First-principles data

compound, symmetry, theory, result, lab value
F2 H7 Li3 Sr3, "P4/mmm, no. 123", DFT (r2SCAN), maximum zone-center phonon frequency without the nonanalytic correction 1204 1/cm; frequency ω of the phonon with the highest infrared intensity 626 1/cm; ratio of strongest-line to total infrared intensity (I_max/I_tot) 46 %; maximum IR mode intensity 9773 km/mol per formula unit; ΣI_IR/V (all modes) 127.68 km/mol per Å³, -
Au1 O4 Pd1 Rb3, "Cmcm, no. 63", DFT (r2SCAN), maximum zone-center phonon frequency without the nonanalytic correction 604 1/cm; frequency ω of the phonon with the highest infrared intensity 477 1/cm; ratio of strongest-line to total infrared intensity (I_max/I_tot) 47 %; maximum IR mode intensity 1419 km/mol per formula unit; ΣI_IR/V (all modes) 16.86 km/mol per Å³, -
B6 Bi1, "Pm-3m, no. 221", DFT (r2SCAN), maximum zone-center phonon frequency without the nonanalytic correction 1219 1/cm; lowest optical phonon frequency 66 1/cm; root mean square phonon frequency ω_rms 636 1/cm, -
rhombohedral KNbO3, R3m, DFT (r2SCAN), "maximum zone-center phonon frequency without the nonanalytic correction 591 1/cm; position of the strongest Raman peak between 120 and 400 cm⁻¹ 230 1/cm; differential Raman cross-section per unit volume of the most intense peak between 120 and 400 cm⁻¹ 3407.8 10⁻⁹ per cm and steradian; total Raman dS/dΩ (non-LO modes, 120–400 cm⁻¹) 6732.0 10⁻⁹ per cm and steradian; peak area of the strongest Raman mode in the 120–400 cm⁻¹ region normalized to the area of the entire spectrum 38 %", highest zone-centre phonon = 600 cm⁻¹ (A1(TO) frequency)
Li3 Pd1 Si2, "I41/amd, no. 141", DFT (r2SCAN), maximum zone-center phonon frequency without the nonanalytic correction 466 1/cm; lowest optical phonon frequency 96 1/cm; root mean square phonon frequency ω_rms 311 1/cm, -
CsRb(N3)2, R-3m, DFT (r2SCAN), "maximum zone-center phonon frequency without the nonanalytic correction 2201 1/cm; position of the strongest Raman peak between 120 and 400 cm⁻¹ 127 1/cm; differential Raman cross-section per unit volume of the most intense peak between 120 and 400 cm⁻¹ 0.5 10⁻⁹ per cm and steradian; total Raman dS/dΩ (non-LO modes, 120–400 cm⁻¹) 0.5 10⁻⁹ per cm and steradian; peak area of the strongest Raman mode in the 120–400 cm⁻¹ region normalized to the area of the entire spectrum 0.0 %", -
ScRh3B2, R-3m, DFT (r2SCAN), maximum zone-center phonon frequency without the nonanalytic correction 630 1/cm; lowest optical phonon frequency 56 1/cm; Sc vibrational wavenumber (in phase with its own images) 167 1/cm, -
AuCu3-type ScIn3, "Pm-3m, no. 221", r2SCAN+rVV10, maximum zone-center phonon frequency without the nonanalytic correction 198 1/cm; lowest optical phonon frequency 92 1/cm; Sc vibrational wavenumber (in phase with its own images) 175 1/cm, -